When Na2BePbP2 [P3m1] is calculated with DFT (LDA), the V/N is 20.7 Å^3/atom.
When 1T-PtSe2 [P-3m1] (+0.75% biaxial strain in the (0001) plane) is calculated with rev-vdW-DF2, the DOS within ~0.2 eV of E_F is 0.282 states/eV per atom, the Fermi velocity averaged over the Fermi surface is 4.475 10⁵ m/s, the strain-induced change in total energy is 1.261 meV per atom and the average in-plane stress (tensile positive) is 1.297 GPa.
When Mg2Hg3ZnS6 [P3m1] (at 0.5 GPa) is calculated with DFT-PBEsol, the directionally averaged hole effective mass (harmonic mean) is 0.271 m_e.
We ran PET-OMat-S (machine-learned potential) on Cd3Sn2S3Se2 [R3m] and found that its formation energy from the elements is -0.45 eV atom⁻¹.
We ran WC on Ru2NiCuAl2 [P4mm] (at 10 GPa) and found that its DOS within ~0.4 eV of E_F is 0.823 states/eV per atom.
When CdLi2SiS4 [I-42m] is calculated with DFT-PBEsol, the K_0 is 46 GPa.
When SnAg2SrSe4 [I-42m] is calculated with PET-OMat-S (machine-learned potential), the V/N is 27.8 Å^3/atom.
When Lu4CGa2 [I4/mmm] is calculated with mBEEF, the DOS within ~0.2 eV of E_F is 0.334 states/eV per atom.
When RuKS3 [R-3m] is calculated with DFT-PBEsol (remark: doubtful: the cells may differ in a second way, such as a distortion that only some of them made, so their differences needn't come from the stated change), the spectral reflectance at 589 nm is 35.30 %, the absorption index k at 589 nm is 1.800, the refractive index at a wavelength of 193 nm is 1.852 and the absorption index k at 193 nm is 1.155.
When Cu13Pd2 [P-1] is calculated with r²SCAN+SOC (remark: doubtful: it includes the strain energy of another functional's geometry), the formation energy from the elements is -0.04 eV atom⁻¹.
We ran DFT-PBEsol on Zn4RbP3 [R-3m] (lattice parameters set to KZn4P3 values) and found that its elastic tensor component C33 is 101.1 GPa, its elastic tensor component C44 is 31.19 GPa, its Poisson's ratio from the Hill-averaged bulk and shear moduli is 0.259, its longitudinal wave speed c_L in a polycrystal is 4.923 km s⁻¹, its transverse sound velocity v_t of the polycrystalline aggregate is 2.807 km s⁻¹ and its elastic-constant Debye temperature T_D is 345.3 K.
When TaYGe [P4/nmm] is calculated with DFT-PBEsol, the formation energy from the elements is -0.65 eV atom⁻¹.
We ran BLYP on CsBrF2 [P6_3/mmc] and found that its computed bandgap is 2.63 eV.
We ran HSE06@PBE on HfBa2O4 [I4/mmm] ((110) biaxial strain, ε = +0.5%) and found that its computed bandgap is 4.98 eV.
When Ti5Co6Nb [Cmmm] is calculated with DFT-PBEsol, the DOS within ~0.4 eV of E_F is 1.159 states/eV per atom, the spin polarization near the Fermi level is 9.86 % and the highest spin moment of any atom is 0.842 μ_B.
When Pt2Sn3Se10 [P-3m1] ((0001) biaxial strain, ε = +2%) is calculated with mBEEF, the DOS within ~0.4 eV of E_F is 0.118 states/eV per atom.
We ran DFT-r2SCAN on Hf2TiCrN4 [Pmm2] (-0.8% biaxial strain in the (100) plane) and found that its magnetic moment per atom is 0.29 μB per atom.
When C5H12Cl2N2Pd [P2_12_12_1] is calculated with B3LYP, the computed E_g^dir is 4.170 eV.
We ran MACE-MPA-0 (machine-learned potential) on RuCo3Mo3 [R3m] (P = 8 GPa) and found that its V/N is 13.1 Å^3/atom.
When Co5V4Sb5 [I-4] ((100) biaxial strain, ε = +2%) is calculated with DFT-PBEsol, the strain-induced change in total energy is 10.47 meV per atom and the average in-plane stress (tensile positive) is 5.016 GPa.
When Lu5Se4S [I4/mmm] is calculated with DFT-PBEsol, the DOS within ~0.2 eV of E_F is 0.408 states/eV per atom.
When scheelite VLuO4 (+2.4% uniaxial deformation along [100]) is calculated with DFT-HSE06, the computed E_g^dir is 4.045 eV. As measured, unstrained VLuO4 (I41/amd) has a band gap of 3.76 eV (optical absorption).
We ran r²SCAN+D3(BJ) on Ga3SbSe2Te4 [Pm] and found that its formation energy from the elements is -0.29 eV atom⁻¹.
We ran EAM (force field) on CuMo4Ti5 [P4/mmm] (remark: without LO-TO splitting) and found that its highest phonon wavenumber at q = 0 (without LO–TO splitting) is 253 cm^-1.